DFT results

trigonal B$_{6}$P$_{5}$N (P31m, no. 157) / DFT (PBEsol) / theoretical Vickers hardness (H$_{v}$, empirical model): 26.74 GPa / longitudinal sound velocity v$_{l}$ (polycrystalline): 11.75 km s⁻¹ / v$_{t}$ (polycrystal): 7.576 km s⁻¹ / Debye temperature Θ$_{D}$ from the average sound velocity: 1131 K
monoclinic MgZn$_{2}$O$_{3}$ (Cm, no. 8) / DFT (PBEsol) / calculated E$_{g}$: 1.25 eV; vs observed: MgZn2O3 (alloy, P63mc): band gap = 3.99 eV (film, optical transmission)
alpha-cristobalite silica, (100) surface, 7.6 Å thick film / PBE0@PBE / valence band maximum below the vacuum level: 9.80 eV; vs observed: SiO2 (amorphous): ionisation energy = 9.4 eV
hexagonal ordered W$_{0.5}$Mo$_{0.5}$Se$_{2}$ (P-6m2, no. 187), point defect $\mathrm{V_{Se}}^{0}$ (next to 3 W), (0001) biaxial strain ε = -1.6%, 24-atom cell, relative to the pure elements / MACE-MPA-0+D3(BJ) (machine-learned potential) / defect formation enthalpy ΔH$_{f}$: 2.70 eV
rhombohedral lanthanum yttrium oxide (R32, no. 155) / HSE06 hybrid DFT / calculated largest spacing between adjacent energy levels near the Fermi level: 5.379 eV / calculated energy gap between occupied and unoccupied states: 5.379 eV
As2O5 (Fdd2), neutral O vacancy (site 1 of 3), 28-atom cell / DFT (PBEsol) / mean outward relaxation of the nearest neighbours around the defect: -0.147 Å / largest displacement magnitude among host-lattice atoms: 0.192 Å
rhombohedral ordered K$_{0.5}$Rb$_{1.5}$SeBr$_{3}$Cl$_{3}$ (R3m, no. 160) / PBE+D3(BJ) / calculated E$_{g}$: 1.96 eV
SnSi4C5 (R3m), neutral C vacancy (site 4 of 5), 30-atom cell, from the pure elements / DFT (PBE) (remark: doubtful) / defect formation enthalpy ΔH$_{f}$: 4.26 eV
CaAl2Si2-type BaCd$_{2}$As$_{2}$ (P-3m1, no. 164), (10-11) surface, 10.4 Å thick film / DFT-LDA / calculated E$_{g}$: 0.37 eV; vs observed: bulk BaCd2As2 (CaAl2Si2-type trigonal, P-3m1): band gap = 0.4 eV (ceramic, four-probe electrical resistivity versus temperature)
orthorhombic iron tetraboride, (010) surface, 5.3 Å thick film / DFT (PBEsol) / calculated E$_{g}$: 0.00 eV; vs observed: bulk FeB4 (Pnnm): band gap = 0 eV (a metal, no gap)
monoclinic Ga$_{5}$AlN$_{6}$ (Cm, no. 8), point defect $\mathrm{V_{Ga}}^{0}$ (site 4 of 5), periodic cell with 36 atoms / HSE06@PBE / calculated largest spacing between adjacent energy levels near the Fermi level: 1.314 eV / calculated energy gap between occupied and unoccupied states: 0.492 eV / net spin magnetization integrated over the cell: 3 μB / highest spin magnetic moment among all atomic sites: 0.229 μB
trigonal ordered Ga$_{2.5}$Al$_{0.5}$N$_{2}$As (P3m1, no. 156), point defect $\mathrm{As_{N}}^{0}$ (site 3 of 4), pure-element reservoirs, 36-atom supercell / DFT-LDA (remark: doubtful: it includes the strain energy of another functional's geometry) / defect formation enthalpy ΔH$_{f}$: 1.35 eV
hexagonal boron nitride (P-6m2, no. 187), sheet, number of layers: 1 / DFT-LDA / calculated E$_{g}$: 4.64 eV; vs observed: BN (P-6m2): optical gap = 6.1 eV (film, 1 layer, 10 K, deep-UV reflectance and photoluminescence)
CuPt-ordered Ga2PAs (R3m), (11-20) surface, 4.0 Å film / HSE06@PBE / conduction band minimum below the vacuum level: 3.39 eV
trigonal Sn$_{5}$SiGe$_{6}$ (P31m, no. 157), point defect $\mathrm{V_{Ge}}^{0}$ (site 1 of 3), pure-element reservoirs, 36-atom supercell / PET-OMat-S (machine-learned potential) / defect formation enthalpy ΔH$_{f}$: 2.02 eV
ZnSiN2 (R3m), (11-20) surface, 7.6 Å film / DFT (PBEsol) / conduction band minimum below the vacuum level: 4.34 eV